Simulation summary

Within PBE+D3(BJ), W4S7Te (space group Cm, #8) (+1.6% uniaxial strain along [100]) is found to have an average volume per atom of 18.6 Å³ per atom.
Ba2Ge (space group Pnma, #62) (+1% uniaxial strain along [100]) was studied in SevenNet-l3i5+D3(BJ) (machine-learned potential), where its average volume per atom equals 38.8 Å³ per atom. Experimentally, unstrained Ba2Ge (Pnma) has a volume of 38.42 Å³/atom (diffraction).
ThB12 (space group Fm-3m) (at 2.5 GPa) was studied in r2SCAN+rVV10, where its average volume per atom equals 8.3 Å³ per atom.
Within DFT-PBEsol, TiWIr2 (space group P4/mmm, #123) is found to have an average volume per atom of 14.7 Å³ per atom.